At the PBE+D3(BJ) level, aluminum indium nitride (AlIn5N6) (P-6m2) shows a D_calc of 5.008 g/cm³, a nearest-neighbor distance averaged over all atoms of 2.031 Å, a unit-cell edge length a of 3.516 Å, a cell length c of 21.21 Å and an avg. NN distance at the In site (3 neighbors) of 2.031 Å.
At the DFT (PBEsol) level, La3ScO6 (P3m1) shows a D_calc of 6.288 g/cm³, a nearest-neighbor distance averaged over all atoms of 2.292 Å, a unit-cell edge length a of 3.809 Å, a cell length c of 11.72 Å and an avg. NN distance at the Sc site (4 neighbors) of 2.163 Å.
According to DFT (PBEsol), Rb (Im-3m) (+1% uniaxial strain along [001]) has a D_calc of 1.668 g/cm³, a nearest-neighbor distance averaged over all atoms of 4.799 Å, a minimum first-shell distance around Rb of 4.799 Å, a d_max from Rb to its first coordination shell of 4.799 Å and a strain averaged over the two transverse directions of -0.589 %. In experiments on unstrained Rb (Im-3m), the density is 1.52 g/cm³ (293 K).
At the DFT-LDA level, lanthanum nickel silicide (LaNiSi) (I41md) shows a D_calc of 6.478 g/cm³, a nearest-neighbor distance averaged over all atoms of 2.546 Å, a unit-cell edge length a of 4.116 Å, a cell length c of 13.66 Å and an avg. NN distance at the Ni site (3 neighbors) of 2.327 Å. In experiments on it, a = 4.18, c = 14.078 Å (powder XRD).
At the PBE+D3(BJ) level, Ca4SbI5 (I4/mmm) shows a D_calc of 3.766 g/cm³, a nearest-neighbor distance averaged over all atoms of 3.084 Å, a unit-cell edge length a of 6.230 Å, a cell length c of 20.83 Å and an avg. NN distance at the Sb site (6 neighbors) of 3.078 Å.
According to DFT (PBE), GaB4P5 (Cm) has a D_calc of 3.355 g/cm³, a nearest-neighbor distance averaged over all atoms of 2.009 Å, a unit-cell edge length a of 11.08 Å, a b-axis length of 3.324 Å, a cell length c of 8.223 Å and a β (conventional cell) of 118.9 deg.
According to DFT (PBEsol), tungsten nitride (W4N3) (I4/mmm) has a D_calc of 16.86 g/cm³, a nearest-neighbor distance averaged over all atoms of 2.115 Å, a unit-cell edge length a of 4.219 Å, a cell length c of 8.601 Å and a W-site bond distance averaged over the first neighbor shell of 2.149 Å.
According to DFT (PBE), barium zirconium tin oxide (Ba2ZrSnO6) (P4/mmm) has a D_calc of 6.480 g/cm³, a nearest-neighbor distance averaged over all atoms of 2.268 Å, a unit-cell edge length a of 4.217 Å, a cell length c of 8.366 Å and an avg. NN distance at the Zr site (5 neighbors) of 2.107 Å.
At the DFT (PBEsol) level, Co4TiZrSi4 (C2/m) shows a D_calc of 6.277 g/cm³, a nearest-neighbor distance averaged over all atoms of 2.328 Å, a unit-cell edge length a of 10.27 Å, a b-axis length of 3.669 Å, a cell length c of 7.320 Å and a β (conventional cell) of 110.8 deg.
According to DFT (PBEsol), Li6PtPb2 intermetallic (P-62m) has a D_calc of 6.686 g/cm³, a nearest-neighbor distance averaged over all atoms of 2.704 Å, a unit-cell edge length a of 7.751 Å, a cell length c of 3.108 Å and an avg. NN distance at the Pt site (11 neighbors) of 2.724 Å.
At the DFT (PBE) level, MnFe2CoPd8 intermetallic (Pmm2) shows a D_calc of 10.31 g/cm³, a nearest-neighbor distance averaged over all atoms of 2.692 Å, a unit-cell edge length a of 3.855 Å, a b-axis length of 3.870 Å, a cell length c of 11.63 Å and an avg. NN distance at the Pd site (12 neighbors) of 2.739 Å.
According to DFT (PBEsol), Mg5ZnSe6 (P4/mmm) has a D_calc of 4.590 g/cm³, a nearest-neighbor distance averaged over all atoms of 2.685 Å, a unit-cell edge length a of 3.834 Å, a cell length c of 16.26 Å and an avg. NN distance at the Se site (6 neighbors) of 2.711 Å.
According to r2SCAN meta-GGA, InLu3O6 (Pm) has a D_calc of 8.690 g/cm³, a nearest-neighbor distance averaged over all atoms of 2.146 Å, a unit-cell edge length a of 6.218 Å, a b-axis length of 3.604 Å, a cell length c of 6.606 Å and a β (conventional cell) of 108.3 deg.
According to DFT (PBE), lithium palladium antimonide (LiPd2Sb) (Fm-3m) has a D_calc of 8.782 g/cm³, a nearest-neighbor distance averaged over all atoms of 2.758 Å, a unit-cell edge length a of 6.369 Å and an avg. NN distance at the Sb site (8 neighbors) of 2.758 Å.
According to DFT (PBEsol), In2AsSb (P3m1) has a D_calc of 5.642 g/cm³, a nearest-neighbor distance averaged over all atoms of 2.693 Å, a unit-cell edge length a of 4.460 Å, a cell length c of 21.85 Å and an avg. NN distance at the In site (4 neighbors) of 2.733 Å.
At the DFT (PBEsol) level, In2Al3NAs4 (R3m) shows a D_calc of 4.665 g/cm³, a nearest-neighbor distance averaged over all atoms of 2.347 Å, a unit-cell edge length a of 3.961 Å, a cell length c of 49.07 Å and an Al-site bond distance averaged over the first neighbor shell of 2.339 Å.
According to PBE+D3(BJ), CuBi2AlSe5 (P3m1) has a D_calc of 7.013 g/cm³, a nearest-neighbor distance averaged over all atoms of 2.662 Å, a unit-cell edge length a of 3.968 Å, a cell length c of 15.69 Å and an avg. NN distance at the Al site (6 neighbors) of 2.668 Å.
At the r2SCAN meta-GGA level, indium oxide (In2O) (Pn-3m) shows a D_calc of 6.397 g/cm³, a nearest-neighbor distance averaged over all atoms of 2.179 Å, a unit-cell edge length a of 5.033 Å and an avg. NN distance at the In site (2 neighbors) of 2.179 Å. Measurements on In2O (phase not stated) find a density of 6.99 g/cm³.
At the DFT (PBEsol) level, indium gallium aluminum phosphide (InGa3Al2P6) (P3m1) shows a D_calc of 3.707 g/cm³, a nearest-neighbor distance averaged over all atoms of 2.369 Å, a unit-cell edge length a of 3.902 Å, a cell length c of 19.15 Å and an avg. NN distance at the P site (4 neighbors) of 2.392 Å.
At the DFT (PBE) level, LaPbGe (P-6m2) shows a D_calc of 7.966 g/cm³, a nearest-neighbor distance averaged over all atoms of 3.051 Å, a unit-cell edge length a of 4.875 Å, a cell length c of 4.241 Å and an avg. NN distance at the Pb site (3 neighbors) of 2.814 Å.
According to rev-vdW-DF2, rock-salt BN has a D_calc of 3.831 g/cm³, a nearest-neighbor distance averaged over all atoms of 1.752 Å, a unit-cell edge length a of 3.504 Å and a minimum nearest-neighbour distance for B of 1.752 Å. Experiment gives BN (cubic (borazon), F-43m) a density of 3.45 g/cm³ (single crystal).
According to DFT (PBEsol), Fe9AuSn2 intermetallic (Cmmm) has a D_calc of 9.984 g/cm³, a nearest-neighbor distance averaged over all atoms of 2.618 Å, a unit-cell edge length a of 5.273 Å, a b-axis length of 15.82 Å, a cell length c of 3.736 Å and an avg. NN distance at the Au site (12 neighbors) of 2.626 Å.
According to DFT (PBE), Ti3Co3SiGe2 (P-62m) (P-62m atomic arrangement with 67% mixed pairs) has a D_calc of 6.759 g/cm³ and a nearest-neighbor distance averaged over all atoms of 2.448 Å.
At the DFT (PBE) level, LiIn intermetallic (Pm-3m) shows a D_calc of 5.165 g/cm³, a nearest-neighbor distance averaged over all atoms of 2.941 Å, a unit-cell edge length a of 3.395 Å and an avg. NN distance at the Li site (8 neighbors) of 2.941 Å. Measurements on LiIn (Fd-3m) find a density of 5.158 g/cm³ (single crystal, 293 K).